{"compound": "CuGaC₄P₂N₂", "space_group": "Cmm2", "method": "r2SCAN+D3(BJ)-ATM", "remark": "doubtful: it relaxed to a cell whose proportions differ from the given one's by over 8%", "average high-frequency dielectric constant": 3.147, "polarization-averaged long-wavelength refractive index": 1.774}
{"compound": "ZnN₂ (zinc nitride)", "space_group": "C2/m", "method": "PBEsol+U", "mean atomic volume [Å^3/atom]": 13}
{"compound": "rock-salt MgSe", "space_group": "Fm-3m", "method": "r2SCAN+D4", "average high-frequency dielectric constant": 5.758, "polarization-averaged long-wavelength refractive index": 2.400, "n_e − n_o": 0.000, "expt.": "electronic permittivity = 5.95 (rock-salt), refractive index = 2.48 (halite type, at 589 nm)"}
{"compound": "Lu₂S (lutetium sulfide)", "space_group": "P6₃mc", "method": "rMS-RPBEl", "D(E) averaged from about 0.2 eV below to about 0.2 eV above E_F [states/eV per atom]": 0.802}
{"compound": "SnSe₂O₆", "space_group": "P2₁/c", "method": "hybrid DFT (HSE06)", "calculated energy gap [eV]": 4.9}
{"compound": "Sr2Ag2SeTeF2", "space_group": "P4mm", "method": "PET-MAD-S 1.6 (machine-learned potential)", "mean atomic volume [Å^3/atom]": 22}
{"compound": "H₂HgNCl", "space_group": "Pmma", "system": "-1% uniaxial deformation along [010]", "method": "SCAN+rVV10", "energy difference ΔE with respect to the unstrained lattice [meV/atom]": 0.135, "uniaxial stress (tension positive) [GPa]": -0.197}
{"compound": "InFeF₆ (indium iron fluoride)", "space_group": "P-1", "method": "PBEsol+DMFT", "maximum long-time d-shell magnetic moment in the paramagnetic phase [μ_B]": 4.805, "maximum instantaneous local moment of a d shell [μ_B]": 4.823}
{"compound": "C40 CrSi₂", "space_group": "P6₂22", "method": "hybrid DFT (HSE06)", "calculated minimum vertical band gap [eV]": 1.633, "expt.": "smallest direct gap = 0.67 eV (optical absorption)"}
{"compound": "Rb₂SnCd₂Te₄ (rubidium tin cadmium telluride)", "space_group": "C2/m", "method": "DFT-LDA", "mean atomic volume [Å^3/atom]": 34}
{"compound": "epsilon-In₂S₃", "system": "(10-10) plane strained biaxially by +1%, remaining dimensions unchanged", "method": "hybrid DFT (HSE06)", "min. optical phonon freq. at Γ (imag. as negative) [cm^-1]": 62.35}
{"compound": "Ca₂PdCuN₂ (calcium palladium copper nitride)", "space_group": "Pmmm", "method": "PET-OMat-S (machine-learned potential)", "remark": "without LO-TO splitting", "ω_max(Γ) [cm^-1]": 807}
{"compound": "AgAlS2", "space_group": "P3m1", "method": "hybrid DFT (HSE06)", "calculated energy gap [eV]": 2.9, "expt.": "AgAlS2 (I-42d): band gap = 3.13 eV (single crystal, room-temperature gap)"}
{"compound": "RbKSe", "space_group": "P42/mmc", "method": "DFT-LDA", "calculated minimum vertical band gap [eV]": 1.648}
{"compound": "ClF", "space_group": "P2₁/c", "system": "at a pressure of 6 GPa", "method": "rVV10", "mean atomic volume [Å^3/atom]": 15}
{"compound": "ScTl₂InCl₆ (scandium thallium indium chloride)", "space_group": "R3", "system": "+3% [1-100] uniaxial strain, lateral dimensions fixed", "method": "LC-ωPBE", "calculated energy gap [eV]": 8.7}